With r2SCAN+rVV10, we obtain for As2GaIn5P2Sb2 (space group C2, No. 5) a ΔE_mix vs. C222 In5GaP4Sb2 and C222 In5GaAs4Sb2 of 0.105 meV/atom.
With PBEsol+D3(BJ), we obtain for Ba2GeSe4 (space group Ama2, No. 40) a hole effective mass (harmonic mean over directions) of 0.528 mₑ.
Calculations on NbNiSi (space group I4/mmm, No. 139) with MACE-MPA-0 (machine-learned potential) yield a softest optical mode frequency at q = 0 (negative if unstable) of 123.0 cm^-1.
With SevenNet-0 (machine-learned potential), we obtain for CsLiMnTe2 (space group I-4m2, No. 119) (under biaxial strain of -1.6% in the (001) plane) (remark: not the ground state) a volume per atom of 33.7 Å³ per atom.
With B3LYP, we obtain for CuInMn2Te4 (space group I-42m, No. 121) a vt (polycrystal) of 1.823 km s⁻¹ and a Debye characteristic temperature from elastic data of 189.3 K.
Calculations on TiV3 (space group Cmmm, No. 65) with LDA yield a density of states N(E) averaged over approximately EF ± 0.4 eV of 1.647 states/eV per atom.
Calculations on Cd6SeTe5 (space group R3, No. 146) with PBEsol yield a stiffness matrix element C13 of 28.90 GPa, a stiffness matrix element C33 of 71.99 GPa, a stiffness matrix element C44 of 11.66 GPa, a Poisson's ratio (Voigt–Reuss–Hill average) of 0.353, a speed of sound (longitudinal, polycrystalline) of 3.234 km s⁻¹ and a vt (polycrystal) of 1.542 km s⁻¹.
Calculations on MoO12W3 (space group Pm, No. 6) (under biaxial strain of -0.8% in the (001) plane) with PBEsol yield an E_strained − E_unstrained of 1.719 meV/atom and a mean in-plane normal stress in the tension-positive convention of -2.488 GPa.
With HSE06, we obtain for In3GaNAs3 (space group P3m1) a softest optical mode frequency at q = 0 (negative if unstable) of 37.66 cm^-1.
Calculations on C4SiTaTi6 (space group P-6m2, No. 187) with PET-MAD-S 1.6 (machine-learned potential) yield a formation enthalpy of -0.85 eV per atom.
With PBEsol, we obtain for Ag2Al2SSe2Te (space group C2, No. 5) (under biaxial strain of +1% in the (001) plane) an E_strained − E_unstrained of 1.101 meV/atom and a mean in-plane normal stress in the tension-positive convention of 0.727 GPa.
Calculations on Mn2SnTe4 (space group Cmmm, No. 65) with HSE06 (remark: not the ground state) yield a density of states N(E) averaged over approximately EF ± 0.2 eV of 0.146 states/eV per atom and a largest local spin magnetic moment μ_spin of 4.602 μB.
With HSE06, we obtain for PdO2F (space group C2221) a formation enthalpy of -0.35 eV per atom.
With SCAN0, we obtain for Tl3VSe2S2 (space group Fmm2) a volume per atom of 28.5 Å³ per atom.
Calculations on BeCd4Se3Te2 (space group Imm2) with LDA yield a formation enthalpy of -0.44 eV per atom.
With PET-MAD-S 1.6 (machine-learned potential), we obtain for AuCa3N (space group Pm-3m, No. 221) a volume per atom of 22.2 Å³ per atom. Experimentally, it has a volume of 22.42 Å³/atom (diffraction).